First-principles data

Calculations on Ir₂CaSiGe in I4mm (+2% biaxial strain in the (100) plane) with PET-OMat-S (machine-learned potential) (remark: without LO-TO splitting) yield a highest-frequency Γ mode without LO–TO splitting of 367 cm^-1.
With GGA-PBEsol, we obtain for AgNi₂Ta in P4/mmm (on the lattice of VNi2Ag) (remark: without LO-TO splitting) a highest-frequency Γ mode without LO–TO splitting of 281 cm^-1.
With GGA-PBEsol, we obtain for CdBa₄ in I4/m (remark: without LO-TO splitting) a highest-frequency Γ mode without LO–TO splitting of 88 cm^-1.
With GGA-PBEsol, we obtain for In₆Ir in P4/mmm (at 1 GPa) (remark: without LO-TO splitting) a highest-frequency Γ mode without LO–TO splitting of 164 cm^-1.
Calculations on MgSiF₆ in Fm-3m with DFT-LDA (remark: without LO-TO splitting) yield a highest-frequency Γ mode without LO–TO splitting of 752 cm^-1.
With MACE-MPA-0+D3(BJ) (machine-learned potential), we obtain for CuAlTe2 in I-42d (+3% biaxial strain in the (100) plane) (remark: without LO-TO splitting) a highest-frequency Γ mode without LO–TO splitting of 304 cm^-1.
Calculations on Zn₂Hg₃CdSe₆ in P3m1 with Stillinger-Weber (force field) (remark: without LO-TO splitting) yield a highest-frequency Γ mode without LO–TO splitting of 314 cm^-1.
With MACE-MPA-0 (machine-learned potential), we obtain for AlTiMg₂ in P4/mmm (remark: without LO-TO splitting) a highest-frequency Γ mode without LO–TO splitting of 301 cm^-1.
Calculations on ZrS₂ in R-3m (+0.5% biaxial strain in the (0001) plane) with r²SCAN+D3(BJ) (remark: without LO-TO splitting) yield a highest-frequency Γ mode without LO–TO splitting of 349 cm^-1. In the lab, unstrained ZrS2 (P-3m1) shows a highest zone-centre phonon of 335 cm⁻¹ (Raman at room temperature).
With r²SCAN, we obtain for Bi₂Mg₄AsPO₁₂ in Amm2 (at 1.5 GPa) (remark: without LO-TO splitting) a highest-frequency Γ mode without LO–TO splitting of 1116 cm^-1.
Calculations on SnCd₄SSe₄ in R3m with PET-MAD-S 1.6 (machine-learned potential) (remark: without LO-TO splitting) yield a highest-frequency Γ mode without LO–TO splitting of 219 cm^-1.
Calculations on Hg₅CdSe₂Te₄ in Cm (at 3 GPa) with Stillinger-Weber (force field) (remark: without LO-TO splitting) yield a highest-frequency Γ mode without LO–TO splitting of 240 cm^-1.